Calculated properties

1. orthorhombic PtSi: DFT-PBEsol volume 14.9 Å^3/atom; vs experiment: volume = 14.79 Å³/atom (diffraction)
2. monoclinic As1 Bi3 Ge2 Hg2 (space group C2, monoclinic): PET-OMat-S (machine-learned potential) (remark: without LO-TO splitting) top zone-centre optical mode 212 cm^-1